Simulation summary

Within Boltzmann equation in PET-MAD, on a structure that the potential relaxed and DFT didn't, RbAgCdS2 (P21/c) (temperature: 300) is found to have an average lattice thermal conductivity at room temperature from the Boltzmann transport equation with a machine-learned potential of 0.46 W m⁻¹ K⁻¹, a highest principal lattice thermal conductivity at room temperature from the Peierls–Boltzmann equation with a machine-learned force field of 0.51 W m⁻¹ K⁻¹, a lowest directional lattice thermal conductivity at room temperature from the Boltzmann transport equation with a machine-learning interatomic potential of 0.41 W m⁻¹ K⁻¹, a κ_L anisotropy (max/min) at room temperature from the phonon BTE with an ML potential of 1.26, a mean lattice contribution to the thermal conductivity at room temperature with all elements monoisotopic (Boltzmann equation, machine-learnt potential) of 0.46 W m⁻¹ K⁻¹ and a mean relative phonon linewidth at room temperature (BTE, machine-learning potential) of 7.0 %. TaON (Pca21) was studied in DFT-r2SCAN, where its heat of formation equals -2.12 eV per atom. Within DFT-r2SCAN, hexagonal KCuSe (P63/mmc) is found to have an electronic dielectric constant of 6.44. trigonal Cd3IBr5 (P31m) was studied in HSE06+D3, where its net spin moment equals 0.00 μB per atom. orthorhombic NaCa4(BO3)3 (Ama2) was studied in DFT-r2SCAN, where its static ε_r equals 15.1. Sr2CdAs2 (Cmc21) was studied in DFT-r2SCAN, where its atomic volume equals 29.0 Å3/atom. In the lab, it shows a volume of 28.52 Å³/atom (150 K, diffraction). KLiO (P4/nmm) was studied in r2SCAN+U, where its net spin moment equals 0.00 μB per atom. Within r2SCAN+rVV10, tetragonal AgAlCl5 (I-4) is found to have an atomic volume of 23.5 Å3/atom. Within r2SCAN+rVV10, triclinic K2SnH2S3 (P1) is found to have a theoretical density of 2.61 g/cm³, an energy relative to the most stable decomposition products of 52 meV/atom and a cohesion energy of 3.18 eV per atom. Within G0W0 with spin-orbit coupling, rhombohedral Li2IrTlH6 (R-3) is found to have a calculated band gap E_g of 3.46 eV. monoclinic Li2CoF5 (C2/m) was studied in r2SCAN+U, where its calculated band gap E_g equals 2.67 eV. ferroelectric orthorhombic ZrO2 was studied in r2SCAN, for one domain at 0 K, where its magnitude of the longitudinal piezoelectric coefficient d_33 along c equals 1.9 pC/N.